DFT results

| formula | space group | case | method | remark | result | measured |
|---|---|---|---|---|---|---|
| RuO₂ | P4₂/mnm, no. 136 | under uniaxial strain of +0.5% in the [001] direction | optB88-vdW | without LO-TO splitting | highest optical phonon frequency at Γ 698 cm⁻¹ | unstrained RuO2 (rutile, P42/mnm): highest zone-centre phonon = 716 cm⁻¹ (single crystal, B2g, highest of Raman-active modes only, Raman scattering) |
| CsAgPb₂I₆ | P4/mmm, no. 123 | - | LDA | - | calculated band gap E_g 0.4 eV | - |
| MoSeTe | - | sheet, +1.5% uniaxial strain in its plane, at right angles to a shortest lattice vector | Stillinger-Weber (force field) | - | lowest zone-centre optic mode frequency (negative when imaginary) 136.3 cm⁻¹ | - |
| GaY₅N₆ | Cm, no. 8 | - | PBEsol | - | calculated band gap E_g 1.0 eV | - |
| Si₂CO₆ | C2, no. 5 | (001) plane strained biaxially by -1% | LDA | - | effective mass of electrons 0.55 m_e | - |
| SrCaH4 | Pmn21 | - | PBE | doubtful | directionally averaged hole effective mass (harmonic mean) 2.683 m_e | - |
| Sn3MgO4 | Amm2 | +1.6% biaxial strain in the (001) plane | optB88-vdW | - | calculated minimum direct band gap 2.002 eV | - |
| SnSi₄C₅ | I4̄, no. 82 | - | MS2 | - | directionally averaged hole effective mass (harmonic mean) 0.492 m_e | - |
| 4H-Ag | - | (0001) plane strained biaxially by +2.4% | PET-OMat-S (machine-learned potential) | - | volume per atom 18 Å3/atom | unstrained Ag (P63/mmc): volume = 18.04 Å³/atom (diffraction) |
| ScB₃N₄ | Cm, no. 8 | - | PBEsol | - | calculated band gap E_g 1.1 eV | - |
| HfCo₆Ge₆ | P6/mmm, no. 191 | (0001) plane strained biaxially by -2.4% | PBE | - | DOS within ~0.4 eV of E_F 0.653 states/eV per atom | - |
| LuAuSn | F-43m | - | PBEsol | - | DOS within ~0.2 eV of E_F 0.075 states/eV per atom | - |